Computed values

The (01-12) surface of TiTa2C3 (titanium tantalum carbide) [P-3m1] (slab: large) was studied in BEEF-vdW, on RPBE's structures, where its BEEF-vdW hydrogen adsorption energy E_ads equals 0.19 eV, its BEEF-vdW nitrogen adsorption energy E_ads equals 0.21 eV and its difference in adsorption energies ΔE_ads(H) − ΔE_ads(N) at the BEEF-vdW level equals -0.02 eV. Within derived from HSE06, and from the study of self-trapping (r2SCAN, with the carrier's self-interaction removed), with any spin-orbit correction, KGaO2 [Pbca] is found to have a calculated energy gap, corrected for any spin-orbit coupling, minus the depth of the self-trapped hole (STH) state measured from the VBM of 2.97 eV. Within r2SCAN, Ac4Ni3Ir intermetallic [Pmm2] is found to have an incompressibility of 53 GPa. Ba4As3 [I-43d] was studied in PBEsol, where its total magnetic moment per atom equals 0.00 Bohr magnetons per atom. Within r2SCAN, LaNb3O6 [P63/mcm] is found to have a Wulff-shape surface energy Σγ_hkl A_hkl/ΣA_hkl of 1.74 J/m2, a percentage of total facet area from the dominant form in the equilibrium morphology of 29 %, an equilibrium crystal shape (ECS) flatness of 1.07, an equilibrium crystal shape (ECS) elongation of 1, a Wulff shape sphericity Ψ of 0.96 and a nanoparticle formation energy (size 5 nm) of -2.802 eV per atom. The (401) surface of LiSrCu intermetallic [C2/m] was studied in r2SCAN, where its work function φ equals 2.66 eV. Within r2SCAN, Ti9C6Sb2Cl4 [C2/m] is found to have a formation energy per atom of -1.05 eV per atom. Within r2SCAN, LuB2C2 [P4/mbm] is found to have a shear elastic modulus of 128 GPa and an E of 314 GPa. Experiment gives TiO2 (Pbcn) a bulk modulus of 206 GPa (quasi-hydrostatic compression in a laser-heated diamond anvil cell). titania-II [Pbcn] was studied in r2SCAN+U, where its incompressibility equals 231 GPa. Within r2SCAN, Li4MgZn2S5 (lithium magnesium zinc sulfide) [P-4m2] is found to have a density of 2.66 g cm⁻³ and a cohesive energy (E_coh) of 3.48 eV per atom. Within r2SCAN+U, Fe2CrV3O12 (iron chromium vanadium oxide) [P-1] is found to have a density of 3.67 g cm⁻³ and an energy relative to the most stable decomposition products of 2 meV per atom. Within r2SCAN, V_C^{0} in CrAl3C3 (chromium aluminum carbide) [P6_3/mmc] (in the carbon-rich limit) is found to have a ΔEf of 1.44 eV. calcium ferrite-type CaAl2O4 [Pnma] was studied in HSE06 (remark: without LO-TO splitting), where its highest-frequency Γ mode without LO–TO splitting equals 800 cm⁻¹. Within r2SCAN, AgMg2InO4 [P-3m1] is found to have a calculated VBM–CBM gap of 1.88 eV. Nb6Ni16Ge3As4 [R-3m] was studied in r2SCAN, where its incompressibility equals 209 GPa. Li3Ta8Co8Ga3Sn5 (0001) [R3m] (spin-unpolarized) was studied in r2SCAN (remark: may be polar), where its surface formation energy equals 2.02 J/m2.